1. NiSi₂ (Fm-3m): GGA-PBEsol lattice constant a 5.391 Å [measured: a = 5.416 Å (cubic)]
2. NbSeSBr₂ (C2/m), two-dimensional structure, 2 layers: r2SCAN+D3(BJ) electron effective mass 0.99 m_e
3. rock-salt SnSe (Fm-3m), (001) surface, 9.0 Å film: GGA-PBE calculated smallest direct gap 0.321 eV [measured: bulk SnSe (orthorhombic (GeS-type, Pnma)): smallest direct gap = 1.07 eV (single crystal, 20 K, photoreflectance)]
4. SrZnNF (P4/nmm), La substituting for Sr (La_Sr), 25% La: GGA-PBEsol calculated widest gap near the Fermi level 1.316 eV, calculated gap between filled and empty levels 0.000 eV